DFT results

With PBE+U, we obtain for LiMn2O4 (Imma) (remark: not the ground state) a D(E) averaged from about 0.4 eV below to about 0.4 eV above EF of 0.159 states/eV per atom, a spin polarization near the Fermi level of 100 % and a maximum local spin moment of 3.768 μ_B. With PBEsol, we obtain for ScInAl2O6 (R3) (remark: without LO-TO splitting) a top zone-centre optical mode of 684 cm^-1. With GFN1-xTB (tight binding), we obtain for TiO2(B) (C2/m) (-1.5% biaxial strain in the (001) plane) (remark: doubtful) a directionally averaged hole effective mass (harmonic mean) of 3.147 m_e. Experiment gives unstrained TiO2 (anatase, I41/amd) a hole mass of 0.8 m_e (298 K). Calculations on 4H-SiC (P63mc) (+1.2% biaxial strain in the (0001) plane) with PBE0@PBE yield a calculated energy gap of 3.83 eV. Experimentally, unstrained SiC (4H, P63mc) has a band gap of 3.3 eV. With PBE, we obtain for YGaAl2N4 (P-42m) (on the lattice of InGaAl2N4) a calculated energy gap of 2.14 eV. Calculations on ordered Hg0.5Zn0.5Se0.5Te0.5 (R3m) with PBE yield an average volume per atom of 30.0 A^3/atom. With PBEsol, we obtain for PbGe (F-43m) a cell parameter a of 6.309 Å, a density ρ of 7.402 g/cm3, an avg. NN distance rNN of 2.732 Å, a shortest Ge–X distance (X in the first shell) of 2.732 Å and a maximum distance from Ge to its first-shell neighbors of 2.732 Å. With PBE, we obtain for NaAg2 (Fd-3m) (at 2.5 GPa) a calculated energy gap of 0.00 eV. Measurements on NaAg2 (Fd-3m) at ambient pressure find a band gap of 0 eV (a metal, no gap). With PBEsol, we obtain for ordered GaP0.5As0.5 (Pmn21) (+2% biaxial strain in the (001) plane) an average volume per atom of 21.8 A^3/atom. With PBE, we obtain for AgTe3 (Im-3m) (+1.5% uniaxial strain along [111]) a cell parameter a of 6.154 Å, a density ρ of 6.995 g/cm3, an avg. NN distance rNN of 3.077 Å, a shortest Ag–X distance (X in the first shell) of 3.077 Å, a maximum distance from Ag to its first-shell neighbors of 3.077 Å and an avg. transverse strain εT of -0.562 %. Calculations on CoPtAl2 (P4/mmm) with RPBE yield a magnetic moment of 0.19 Bohr magnetons per atom. Calculations on Re2FeCu (Pmm2) with PBEsol yield a magnetic moment of 0.35 Bohr magnetons per atom.